Computed values

HfSSe (space group P3m1) by PBE+D3(BJ) => average volume per atom 22.9 Å3/atom
BeSO4 (space group I-4) by MACE-MPA-0 (machine-learned potential) => average volume per atom 12.4 Å3/atom; vs experiment: volume = 11.59 Å³/atom (diffraction)
PtAl2 (space group I4/mmm), -1% biaxial strain in the (001) plane by PBE => average volume per atom 15.1 Å3/atom; vs experiment: unstrained PtAl2 (Fm-3m): volume = 17.20 Å³/atom (diffraction)
Co2AuCu3Sn6 (space group P312), +3.6% uniaxial strain along [11-20] by PBEsol => average volume per atom 18.5 Å3/atom
Mg₄PbP₂As₂ (space group P4/mmm) by MACE-MPA-0 (machine-learned potential) => average volume per atom 24.5 Å3/atom
CoFe (space group Pm-3m) by PBEsol => average volume per atom 10.9 Å3/atom; vs experiment: volume = 11.66 Å³/atom (diffraction)
TaMo3Se8 (space group Imm2) by PBE+D3(BJ) => average volume per atom 20.0 Å3/atom
Mg₂SnTiO₆ (space group P4mm) by PBE => average volume per atom 13.7 Å3/atom